PET-OMat-S (machine-learned potential) predicts that GaVCGe (P3m1) (at 3 GPa) has a volume per atom of 15 Å3/atom. GW (G₀W₀@PBEsol) gives trigonal Te (+0.5% (0001) biaxial strain) a calculated min. direct gap of 0.497 eV. When unstrained Te (P3121) is measured, the band gap is 0.32 eV (298 K). GGA-PBEsol gives trigonal MgCd2ZnO4 (P3m1) (-2.4% (10-10) biaxial strain) a strain energy per atom of 7.078 meV atom⁻¹ and a mean in-plane stress σ∥ (positive = tensile) of -3.168 GPa. GGA-PBE gives monoclinic W3Ag (P2/m) (+0.5% (001) biaxial strain) a unit-cell edge length a of 2.714 angstrom, a unit-cell edge length b of 4.573 angstrom, a unit cell dimension c of 5.404 angstrom, a crystallographic density Dx of 16.58 g/cm³, an average nearest-neighbor distance of 2.711 angstrom and a minimum first-shell coordination distance d_min of Ag of 2.714 angstrom. RPBE predicts that Cu2InGaO4 (P-3m1) has a calculated energy gap of 0.3 eV. optB88-vdW gives InPS4 (I-4) a volume per atom of 24 Å3/atom. When it is measured, the volume is 23.87 Å³/atom (diffraction). GGA-PBEsol gives tetragonal ZrO2 (under uniaxial strain of +2% in the [110] direction, other dimensions fixed) (remark: without LO-TO splitting) a highest Γ-point phonon frequency of 630 cm-1. Measurements on unstrained ZrO2 (tetragonal, P42/nmc) find a highest zone-centre phonon of 648 cm⁻¹ (powder, Raman spectroscopy). PET-MAD-S 1.6 (machine-learned potential) gives rhombohedral ordered Ga0.5Al0.5Sb (R3m) (-1% (0001) biaxial strain) a min. optical phonon freq. at Γ (imag. as negative) of 45.77 cm-1. PBE+D3(BJ) gives HfZrS2Se2 (P-3m1) (+1% biaxial strain in the (0001) plane) a strain energy per atom of 2.016 meV atom⁻¹ and a mean in-plane stress σ∥ (positive = tensile) of 1.452 GPa. GGA-PBE gives orthorhombic ordered Si0.5Sn0.5 (Pmma) (-0.75% (001) biaxial strain) a strain energy per atom of 0.966 meV atom⁻¹ and a mean in-plane stress σ∥ (positive = tensile) of -0.707 GPa. MEAM (force field) gives orthorhombic Pt3Cu (Pmmm) (-2.4% strain applied along the [001] axis) a volume per atom of 14 Å3/atom. GGA-PBEsol gives rhombohedral BiFeO3 (R3c) (remark: not the ground state; doubtful) a volume per atom of 11 Å3/atom. When BiFeO3 (R3c) is measured, the volume is 12.40 Å³/atom (10 K, diffraction). GFN1-xTB (tight binding) gives orthorhombic GeSi2N4 (Imma) (-1.6% (001) biaxial strain) a volume per atom of 9 Å3/atom. MACE-MPA-0 (machine-learned potential) gives MgSiO3 (C2/m) (+2% biaxial strain in the (001) plane, other dimensions held) a strain energy per atom of 7.511 meV atom⁻¹ and a mean in-plane stress σ∥ (positive = tensile) of 5.809 GPa. GGA-PBEsol gives trigonal MgCd2Hg3Se6 (P3m1) (+3% strain applied along the [1-100] axis) an average transverse strain of -1.112 %. PET-OMAD-S (machine-learned potential) predicts that tetragonal Cu2TlInSe4 (I-4) has a K0 of 57 GPa. PET-OMat-S (machine-learned potential) predicts that monoclinic Hf2Zr2NbN5 (Cm) has a Voigt–Reuss–Hill shear modulus of 122.3 GPa, an E_VRH of 316.1 GPa, a VRH Poisson's ratio of 0.292, an aggregate compressional wave velocity VP of 6.472 km/s, a transverse wave speed cT in a polycrystalline solid of 3.507 km/s and an elastic-constant Debye temperature TD of 512.8 K. PET-OMat-S (machine-learned potential) predicts that tetragonal ordered Sn0.25Ge0.75 (P-4m2) has a volume per atom of 27 Å3/atom. vdW-DF-cx gives monoclinic Ba2LaNbO6 (C2/m) (+3% strain applied along the [001] axis) a calculated energy gap of 3.0 eV. r²SCAN predicts that monoclinic Si5C3Ge2 (Cm) (+3.6% strain applied along the [001] axis) has a near-Fermi-level density of states (DOS, window half-width ≈ 0.2 eV) of 0.214 states/eV per atom. DFT-LDA predicts that trigonal Pb2ZnSTe2 (P3m1) has an orientationally averaged effective hole mass (harmonic average) of 0.465 m0. GFN1-xTB (tight binding) gives orthorhombic NbW3S8 (Pmm2) (-2.4% strain applied along the [001] axis) a volume per atom of 17 Å3/atom. GGA-PBEsol gives tetragonal SiO2 (I41/amd) (+3% (100) biaxial strain) a strain energy per atom of 21.51 meV atom⁻¹ and a mean in-plane stress σ∥ (positive = tensile) of 12.89 GPa. TPSS predicts that rhombohedral ordered GaP0.2As0.8 (R3m) (+1.5% equibiaxial strain in (0001), other strain components zero) has an orientationally averaged effective hole mass (harmonic average) of 0.114 m0.